| crystal | symmetry | system | functional | remark | result | measured |
|---|---|---|---|---|---|---|
| BaPaRhIr intermetallic | No. 59 | compare: elements | PBEsol | - | V0 (PBEsol) 24.88 Å3/atom; E_form at the PBEsol level -0.553 eV atom⁻¹ | - |
| GdPt | Pnma | compare: elements | PBEsol | - | V0 (PBEsol) 21.87 Å3/atom; E_form at the PBEsol level -1.181 eV atom⁻¹; largest magnetic moment on any atom in GGA-PBEsol 6.96 Bohr magnetons | volume = 22.25 Å³/atom (diffraction), formation enthalpy = -218.6 kJ/mol (powder, direct synthesis calorimetry) |
| Sr3MgV2O9 | P-3m1 | compare: mixture | PBEsol | - | V0 (PBEsol) 11.46 Å3/atom; E_form at the PBEsol level -2.834 eV atom⁻¹ | - |
| Dy5Pd2Bi intermetallic | No. 140 | compare: mixture | PBEsol | 4f levels left out | V0 (PBEsol) 25.03 Å3/atom; E_form at the PBEsol level -0.715 eV atom⁻¹ | - |
| W2CO2 | P63/mmc | compare: mixture | PBEsol | - | V0 (PBEsol) 11.87 Å3/atom; E_form at the PBEsol level -1.305 eV atom⁻¹ | - |
| Pt5Si2 (platinum silicide) | No. 140 | compare: mixture | PBEsol | - | V0 (PBEsol) 14.55 Å3/atom; E_form at the PBEsol level -0.613 eV atom⁻¹ | - |
| Mo5SiSb2 | I4/mcm | compare: mixture | PBEsol | - | V0 (PBEsol) 16.04 Å3/atom; E_form at the PBEsol level 0.032 eV atom⁻¹ | - |
| NbIrGe | Pnma | compare: structure | PBEsol | - | V0 (PBEsol) 15.36 Å3/atom; E_form at the PBEsol level -0.575 eV atom⁻¹ | volume = 15.52 Å³/atom (diffraction) |
| full-Heusler Ni2ZrSn | - | compare: mixture | PBEsol | - | V0 (PBEsol) 15.10 Å3/atom; E_form at the PBEsol level -0.549 eV atom⁻¹ | volume = 15.38 Å³/atom (diffraction) |
| SrPr3Ni4 intermetallic | No. 11 | compare: mixture | PBEsol | 4f levels left out | V0 (PBEsol) 22.27 Å3/atom; E_form at the PBEsol level -0.175 eV atom⁻¹ | - |
| ThRu3Si2 (thorium ruthenium silicide) | No. 191 | compare: mixture | PBEsol | - | V0 (PBEsol) 16.08 Å3/atom; E_form at the PBEsol level -0.750 eV atom⁻¹ | - |
| Ba2Pd2In intermetallic | No. 15 | compare: mixture | PBEsol | - | V0 (PBEsol) 26.95 Å3/atom; E_form at the PBEsol level -0.593 eV atom⁻¹ | - |
| HfVCrGa4 | P4/nmm | compare: elements | PBEsol | - | V0 (PBEsol) 14.55 Å3/atom; E_form at the PBEsol level -0.306 eV atom⁻¹; largest magnetic moment on any atom in GGA-PBEsol 0.00 Bohr magnetons | - |
| Ti7N8 (titanium nitride) | No. 225 | compare: mixture | PBEsol | - | V0 (PBEsol) 9.69 Å3/atom; E_form at the PBEsol level -1.775 eV atom⁻¹ | - |
| Cu3Te2 (copper telluride) | No. 129 | compare: elements | PBEsol | - | V0 (PBEsol) 18.80 Å3/atom; E_form at the PBEsol level -0.015 eV atom⁻¹ | - |
| Sr2Al2O5 (strontium aluminum oxide) | No. 46 | compare: mixture | PBEsol | - | V0 (PBEsol) 12.34 Å3/atom; E_form at the PBEsol level -3.016 eV atom⁻¹ | - |